Calculations on Ta3B2 in P4/mbm (biaxial ε_∥ = -1.5%, (110) plane) with MACE-MPA-0 (machine-learned potential) yield a volume of 12 Å³ per atom.

With DFT (PBEsol), we obtain for Ba2Sr4TiO8 in I4/mmm a formation energy of -2.8 eV per atom.

Calculations on A-type Sc2O3 with rigid-ion Morse (force field) yield an energy relative to the R-3c structure of 259.3 meV/atom.

With DFT (PBEsol), we obtain for Hg2SiSe4 in I-42m (remark: doubtful) a hole mass (harmonic mean over directions) of 0.211 m_e.

Calculations on InB3N2P2 in Pmm2 (biaxial ε_∥ = +1.5%, (010) plane) with rev-vdW-DF2 yield an energy relative to the unstrained cell of 10.41 meV/atom and a mean in-plane stress, positive in tension of 7.733 GPa.

Calculations on rocksalt ZrN with DFT (LDA) (remark: doubtful: it includes the strain energy of another functional's geometry) yield a formation energy of -2.2 eV per atom. Measurements on ZrN (Fm-3m) find a formation enthalpy of -365.5 kJ/mol (B1).

With hybrid DFT (HSE06), we obtain for Zn3Mg3Se5Te in P3m1 a computed smallest direct gap of 1.858 eV.

With HLE17, we obtain for NaGaTe2 in P-4m2 an onset of strong absorption (10 per μm) of 2.698 eV, a reflectance at 589 nm of 21.01 %, a refractive index at 589 nm of 2.687, an extinction coefficient at 589 nm of 0.114, a refractive index at 193 nm of 2.238 and an extinction coefficient at 193 nm of 1.545.

With MACE-MPA-0+D3(BJ) (machine-learned potential), we obtain for ordered CdAl0.5In1.5S4 in R-3m a bulk modulus of 74 GPa.

With DFT (PBEsol), we obtain for CrSb2 in Pnn2 (uniaxial [100] strain of -1%) a net magnetic moment of 0.0 μB per atom. When unstrained CrSb2 (I4/mcm) is measured, the saturation moment per atom is 0.4 μB (saturation moment).

Calculations on Pd3NiCo4 in R-3m with PET-OMat-S (machine-learned potential) yield a lowest optical phonon at the zone centre (negative if imaginary) of 62.85 cm⁻¹.

With DFT (PBEsol), we obtain for H4MnO2Cl2 in C2/m (uniaxial [001] strain of -1.5%) (remark: not the ground state; doubtful) a mean electron effective mass of 2.12 electron masses.

With DFT (LDA), we obtain for Au2BaGe in P6_3/mmc a computed band gap of 0.0 eV.

Calculations on ordered AgCNTe0.75S0.25 in Pm with DFT (PBEsol) yield a volume of 24 Å³ per atom.

With DFT (PBEsol), we obtain for ordered FeCo2Si1.5Ge0.5 in Pmm2 (uniaxial [001] strain of +1%) a net magnetic moment of 0.4 μB per atom.

Calculations on Mg2Pb2SSe3 in P3m1 with DFT (r2SCAN) yield a volume of 31 Å³ per atom.